Simulation summary

TaVCo4 (F-43m), -3.6% uniaxial strain along [001], other dimensions held | DFT-LDA | calculated band gap E$_{g}$ 0.0 eV
hexagonal TaSe$_{2}$ (No. 194), lattice parameters set to TaS$_{2}$ values | vdW-DF-cx | calculated band gap E$_{g}$ 0.0 eV [lab value: unstrained TaSe2 (phase not stated): band gap = 0 eV (a metal, no gap)]
orthorhombic PbS (No. 63) | rev-vdW-DF2 | calculated band gap E$_{g}$ 1.0 eV [lab value: PbS (Fm-3m): band gap = 0.4 eV (bulk)]
monoclinic Si (No. 12), uniaxially strained by +3.6% along [100], zero transverse strain | DFT (PBEsol) | calculated band gap E$_{g}$ 0.3 eV [lab value: unstrained Si (Fd-3m): band gap = 1.17 eV (0 K)]
rhombohedral LaAgNCl (No. 160), +1% (0001) biaxial strain | DFT-LDA | calculated band gap E$_{g}$ 1.6 eV
monoclinic GeSiO$_{4}$ (No. 14), -1% uniaxial deformation along [100] | DFT-LDA | calculated band gap E$_{g}$ 2.8 eV
trigonal Ga$_{2}$PAs (No. 156), +0.8% (0001) biaxial strain | DFT (PBE) | calculated band gap E$_{g}$ 0.8 eV [lab value: unstrained Ga2PAs (alloy, F-43m): band gap = 2.0 eV (300 K)]
hexagonal WS$_{2}$ (No. 194), +3% (0001) biaxial strain | GW (G₀W₀@PBE) | calculated band gap E$_{g}$ 1.1 eV [lab value: unstrained WS2 (P63/mmc): band gap = 1.4 eV (bulk, indirect)]
monoclinic ZnCdMg$_{6}$O$_{8}$ (No. 10) | WC | calculated band gap E$_{g}$ 2.7 eV
trigonal W$_{4}$Se$_{3}$Te$_{5}$ (No. 156), (0001) plane strained biaxially by +1.6%, remaining dimensions unchanged | DFT-LDA | calculated band gap E$_{g}$ 0.5 eV
trigonal ZrPbNAs (No. 156), lattice parameters set to PbVNAs values | DFT (PBEsol) | calculated band gap E$_{g}$ 0.0 eV
monoclinic Al$_{2}$Ga$_{3}$In$_{3}$N$_{8}$ (No. 8) | PBE0+D3(BJ)-ATM | calculated band gap E$_{g}$ 2.5 eV
monoclinic MoSTe (No. 8), +4.5% uniaxial deformation along [001] | PBE0@PBE | calculated band gap E$_{g}$ 1.5 eV
hexagonal Ti$_{3}$C$_{2}$Si (No. 194), -3% (0001) biaxial strain | DFT-LDA | calculated band gap E$_{g}$ 0.0 eV [lab value: unstrained Ti3C2Si (P63/mmc): band gap = 0 eV (a metal, no gap)]
cubic MnTiLa$_{2}$S$_{6}$ (No. 225) | DFT (PBEsol) | calculated band gap E$_{g}$ 0.0 eV
rhombohedral WBa$_{3}$O$_{6}$ (No. 148), -0.8% (0001) biaxial strain | r2SCAN meta-GGA | calculated band gap E$_{g}$ 3.4 eV
orthorhombic PtPd$_{2}$Fe (No. 47), -1.6% uniaxial deformation along [010] | DFT (PBEsol) | calculated band gap E$_{g}$ 0.0 eV
Li2BiNbO6 (R-3) | DFT (PBE) | calculated band gap E$_{g}$ 1.5 eV
cubic AlZn (No. 227) | WC | calculated band gap E$_{g}$ 0.0 eV
tetragonal Ni$_{2}$AsCl (No. 99) | SCAN | calculated band gap E$_{g}$ 0.0 eV
tetragonal Bi$_{2}$GaAu (No. 123) | DFT-LDA | calculated band gap E$_{g}$ 0.0 eV
hexagonal GaAs (No. 186), lattice parameters set to GaP values | HSE06 hybrid DFT | calculated band gap E$_{g}$ 1.8 eV [lab value: unstrained GaAs (phase not stated): band gap = 1.4 eV (cesiated surface)]
GeSn7 (P-43m) | DFT (PBE) | calculated band gap E$_{g}$ 0.0 eV
tetragonal NiFeMn$_{2}$ (No. 123), -2.25% uniaxial deformation along [110] | DFT (PBE) | calculated band gap E$_{g}$ 0.0 eV